Calculated properties

| Formula | Space group | Case | observed | Functional | Remark | Result |
|---|---|---|---|---|---|---|
| Ba$_2$OTe | P4/nmm | - | optical gap 2.93 eV (for light polarised perpendicular to c, at an unstated temperature, by optical absorption, on a thin flake of a single crystal) | LDA+SOC | - | theoretical minimum vertical band gap 1.431 eV |
| ZrNbGe$_2$Sb$_2$ | P4mm | ε$_{biax}$ = -1% in the (001) plane | - | rev-vdW-DF2 | - | D(E) averaged from about 0.2 eV below to about 0.2 eV above E$_F$ 0.304 states/eV per atom; strain-induced change in total energy 2.801 meV/atom; average in-plane stress (σ$_{xx}$ + σ$_{yy}$)/2 (tensile > 0) -2.284 GPa |
| Rb$_2$MgGeTe$_4$ | I$\bar{4}$2m | - | - | PBEsol | doubtful | total (electronic + ionic) dielectric constant 10.0 |
| BeMg4Se3Te2 | Imm2 | - | - | MACE-MPA-0 (machine-learned potential) | - | softest optical mode frequency at q = 0 (negative if unstable) 34.43 1/cm |